{"formula": "Ge6ScZr2", "sg": "P6/mmm, #191", "xc": "SCAN+rVV10", "theoretical bandgap energy [eV]": 0.00}
{"formula": "ScSiTe3", "sg": "P-31m, #162", "xc": "LDA", "theoretical bandgap energy [eV]": 0.34}
{"formula": "GeIn2MgN4", "sg": "I-42m, #121", "xc": "DD-RSH-CAM", "theoretical bandgap energy [eV]": 2.06}
{"formula": "VPt", "sg": "P4/mmm", "case": "-1% biaxial strain in the (001) plane", "xc": "PBEsol", "theoretical bandgap energy [eV]": 0.00}
{"formula": "In2Nb", "sg": "P4/mmm, #123", "xc": "HSE06", "theoretical bandgap energy [eV]": 0.00}
{"formula": "K2O5S2", "sg": "P2_1/m, #11", "case": "(001) biaxial strain, ε = -1.5%", "xc": "optB88-vdW", "theoretical bandgap energy [eV]": 3.53}
{"formula": "In3Ga", "sg": "Pm-3m", "xc": "LDA", "theoretical bandgap energy [eV]": 0.00}
{"formula": "CMo", "sg": "Cmcm, #63", "case": "same cell size and shape as MoB", "expt.": "unstrained CMo (NaCl type, Fm-3m): band gap = 0 eV (a metal, no gap)", "xc": "r²SCAN-L", "theoretical bandgap energy [eV]": 0.00}
{"formula": "Al2CuPt", "sg": "Pmmm, #47", "case": "same cell size and shape as IrPtAl2", "xc": "r2SCAN", "theoretical bandgap energy [eV]": 0.00}
{"formula": "CaLaSbTe", "sg": "R3m, #160", "xc": "MVS", "theoretical bandgap energy [eV]": 0.97}
{"formula": "stannite-type CuInS4Zn2", "case": "ε_[110] = +1.6%, uniaxial", "xc": "HSE06", "theoretical bandgap energy [eV]": 2.03}
{"formula": "half-Heusler GdPdSb", "xc": "HSE06", "theoretical bandgap energy [eV]": 0.26}
{"formula": "Mg4S2SeTe", "sg": "I-42m, #121", "xc": "PBEsol", "theoretical bandgap energy [eV]": 2.14}
{"formula": "Al2CaS4", "sg": "I422, #97", "expt.": "Al2CaS4 (Fddd): band gap = 4.63 eV (single crystal, 300 K, optical energy gap)", "xc": "GW (G₀W₀@HSE06)", "theoretical bandgap energy [eV]": 5.60}
{"formula": "O4TaY", "sg": "P4/nbm, #125", "expt.": "O4TaY (phase not stated): optical gap = 5.0 eV (luminescence excitation spectrum)", "xc": "EV93", "theoretical bandgap energy [eV]": 4.48}
{"formula": "LiMgPtSb", "sg": "F-43m", "xc": "LDA", "theoretical bandgap energy [eV]": 0.00}
{"formula": "La2Al3Si", "sg": "Pmm2", "xc": "HSE06", "theoretical bandgap energy [eV]": 0.00}
{"formula": "HgMg3Pb2S6", "sg": "P3m1, #156", "case": "same cell size and shape as Mg3Cd2HgS6", "xc": "B3PW91", "theoretical bandgap energy [eV]": 1.93}
{"formula": "Br5Cs2MoO", "sg": "I4mm, #107", "case": "(001) biaxial strain, ε = +3%", "xc": "PBEsol+U", "theoretical bandgap energy [eV]": 2.24}
{"formula": "Be3Se4Zn", "sg": "P-43m, #215", "case": "under 12 GPa pressure", "xc": "GLLB-SC", "theoretical bandgap energy [eV]": 3.95}
{"formula": "AlCs2F6Na", "sg": "Fm-3m, #225", "xc": "HSE06", "theoretical bandgap energy [eV]": 9.01}
{"formula": "F2Ra2Se", "sg": "I4/mmm, #139", "xc": "SOGGA", "theoretical bandgap energy [eV]": 2.75}
{"formula": "InSn", "sg": "P4/mmm, #123", "expt.": "InSn (phase not stated): band gap = 0 eV (a metal, no gap)", "xc": "optPBE-vdW", "theoretical bandgap energy [eV]": 0.00}
{"formula": "ordered Ga0.6In0.4Bi", "sg": "I-4m2, #119", "xc": "LDA", "theoretical bandgap energy [eV]": 0.00}
{"formula": "AsBa4K4P3", "sg": "P-43m, #215", "xc": "HSE06", "theoretical bandgap energy [eV]": 1.70}
{"formula": "CuGaPd2", "sg": "Fm-3m, #225", "xc": "HSE06", "theoretical bandgap energy [eV]": 0.00}
{"formula": "As3Ga3In2Sb2", "sg": "R3m, #160", "case": "same cell size and shape as In2Ga3P3Sb2", "xc": "r2SCAN", "theoretical bandgap energy [eV]": 0.00}
{"formula": "Nb7Au", "sg": "P4/mmm", "xc": "HSE06", "theoretical bandgap energy [eV]": 0.00}
{"formula": "ordered GeS0.5Te0.5", "sg": "R3m, #160", "xc": "GLLB-SC", "theoretical bandgap energy [eV]": 0.93}
{"formula": "ZrIrPtZn", "sg": "I-4m2", "xc": "LDA", "theoretical bandgap energy [eV]": 0.00}
{"formula": "Ca4IrLa4Ru", "sg": "I4/mmm, #139", "case": "(001) biaxial strain, ε = +0.5%", "xc": "PBEsol", "theoretical bandgap energy [eV]": 0.00}
{"formula": "α-SSn", "case": "(001) biaxial strain, ε = -1.5%", "expt.": "unstrained SSn (Pnma): band gap = 1.1 eV", "xc": "CAM-B3LYP", "theoretical bandgap energy [eV]": 3.81}